DFT results

PET-MAD-S 1.6 (machine-learned potential) predicts that HfSi8TiZr2 (space group No. 8) has an atomic volume of 16.0 A^3/atom.
TPSS predicts that Au7InO4 (space group No. 12) has an atomic volume of 18.6 A^3/atom.
PBEsol gives Fe2MnNi6Pd3 (space group No. 6) (+1.5% strain applied along the [001] axis) an atomic volume of 12.0 A^3/atom.
LDA gives Zr2Si (space group R-3m) an atomic volume of 20.5 A^3/atom. In experiments on Zr2Si (I4/mcm), the volume is 19.39 Å³/atom (diffraction).
PBE+SOC gives B8 BaO (-1% biaxial strain parallel to (0001)) an atomic volume of 20.6 A^3/atom.
PBEsol gives wurtzite BSb an atomic volume of 17.7 A^3/atom.
PBEsol gives Ba2S6SiV (space group No. 164) an atomic volume of 21.3 A^3/atom.
PBEsol gives AuTe2I (space group Pmma) (-2.4% uniaxial strain along [010]) an atomic volume of 29.7 A^3/atom. Measurements on unstrained AuTe2I (Pmma) find a volume of 30.24 Å³/atom (diffraction).
PBE+D3(BJ) gives TaPtSe4 (space group C2/c) (+0.75% uniaxial strain along [010]) an atomic volume of 21.4 A^3/atom.
PBEsol predicts that HfSi (space group No. 63) has an atomic volume of 19.5 A^3/atom. In experiments on HfSi (Pnma), the volume is 16.97 Å³/atom (diffraction).
PET-OMat-S (machine-learned potential) gives O6Sc2SnZn (space group No. 187) (under an applied pressure of 4 GPa) an atomic volume of 12.2 A^3/atom.
PBE gives Cu2InAlSe4 (space group P-3m1) an atomic volume of 25.0 A^3/atom.
PET-OMAD-S (machine-learned potential) gives LaSbIn2O6 (space group P-3m1) an atomic volume of 15.3 A^3/atom.
PBE+D3(BJ) predicts that stage-2 C12Li (+2.4% strain applied along the [1-100] axis) has an atomic volume of 8.8 A^3/atom.
PBEsol predicts that B2La4N5 (space group No. 12) (-1.6% strain applied along the [100] axis) has an atomic volume of 14.5 A^3/atom.
PBE gives C15 HfZn2 (space group No. 227) an atomic volume of 16.5 A^3/atom. In experiments on it, the volume is 16.34 Å³/atom (diffraction).